Calculated properties

[DFT (PBEsol)] ZnO (F-43m) (remark: without LO-TO splitting): highest Γ-point phonon frequency = 385 1/cm; vs experiment: ZnO (P63mc): highest zone-centre phonon 551.7 cm⁻¹ (single crystal, 10 K, inelastic neutron scattering)
[DFT (PBEsol)] intermetallic YZnGa₂ (P4/mmm, No. 123): lowest optical phonon frequency at Γ (imaginary shown as negative) = 79.50 1/cm
[OFR2] W2Pt3 (I4/mmm), on the lattice of Cr2Pt3: electronic density of states near the Fermi level (within about 0.2 eV) = 0.736 states/eV per atom
[hybrid DFT (HSE06)] intermetallic Cu₃Al₅ (P6̄m2, No. 187), on the lattice of Ag3Al5: calculated band gap = 0.0 eV
[LDA (VWN)] InAl2P3 (P3m1), +1% biaxial strain in the (0001) plane: calculated band gap = 1.3 eV
[DFT (PBEsol)] MnGeF₆ (P1̄, No. 2): Voigt–Reuss–Hill shear modulus = 23.33 GPa, polycrystalline Young's modulus (Hill) = 49.52 GPa, maximum zone-centre phonon frequency ω_max of the modelled cell = 588.7 1/cm, maximum local spin moment = 4.344 μ_B, ν_H = 0.061, longitudinal sound velocity v_l (polycrystalline) = 3.635 km s⁻¹
[DFT (r2SCAN)] intermetallic Ti₂Sn (Cmmm, No. 65): formation energy per atom = -0.3 eV atom⁻¹
[DFT (PBEsol)] RbKCaSnO4 (P2/m), -1.5% biaxial strain in the (001) plane: static dielectric constant ε_0 = 11